Crystal & Space group & Case & Functional & Remark & Result & lab value \\
\hline
K$_{2}$SrIn$_{7}$ & Cmcm, no. 63 & - & r²SCAN & - & formation enthalpy -0.38 eV atom⁻¹ & - \\
Cs$_{3}$Er$_{2}$Sb$_{3}$ & Pmmn, no. 59 & - & r²SCAN & 4f moments left out & net magnetic moment μ 0.00 μB per atom & - \\
GdBa₂CsSe₄ & #63 & - & r2SCAN+rVV10 & - & formation enthalpy -2.07 eV atom⁻¹ & - \\
Cu$_{2}$PdF$_{6}$ & P2$_{1}$/c, no. 14 & - & r²SCAN & - & maximal altermagnetic spin-splitting energy 0.21 eV; avg. altermagnetic splitting ΔE$_{avg}$ 0.045 eV; energy gain of the most stable altermagnetic configuration over the lowest non-altermagnetic one 0.0 meV per magnetic atom & - \\
LiAgS & C2/m, no. 12 & - & r2SCAN+rVV10 & - & cell volume per atom 17.3 Å³ per atom & - \\
Pb$_{6}$Fe$_{2}$O$_{9}$ & I4/mmm, no. 139 & - & r2SCAN+U & - & net magnetic moment μ 0.00 μB per atom & - \\
K$_{2}$MoRe$_{2}$As$_{3}$ & Amm2, no. 38 & - & GGA-PBE & - & formation enthalpy -0.35 eV atom⁻¹ & - \\
TiTa4N5 & R-3m & - & r²SCAN & - & density 13.36 g/cm3; energy above the lowest-energy combination of other phases 55 meV/atom; E$_{coh}$ 7.47 eV atom⁻¹; DOS at the Fermi level 0.20 per eV per atom & - \\
Co$_{2}$Ni$_{7}$H & P$\bar{3}$1m, no. 162 & - & r²SCAN & - & min(E$_{non}$-FM) − E$_{FM}$ 25 meV per magnetic atom & - \\
BaFe$_{2}$O$_{4}$ & P$\bar{6}$2m, no. 189 & - & r2SCAN+U & - & cell volume per atom 15.8 Å³ per atom & BaFe2O4 (Cmc21): volume 15.40 Å³/atom (diffraction) \\
FePO4 & C222 & compare: structure & LDA & - & LDA equilibrium volume 24.49 Å³ per atom; E$_{f}$ (LDA) -1.975 eV atom⁻¹; maximum local magnetic moment (LDA) 3.50 Bohr magnetons & FePO4 (P3121): volume 13.66 Å³/atom (293 K, diffraction); FePO4 (heterosite, Pnma): formation enthalpy -299.6 kcal/mol, or -2.165 eV/atom \\
elpasolite Cs$_{2}$NaScF$_{6}$ & - & - & HSE & - & calculated minimum direct energy gap 9.46 eV & - \\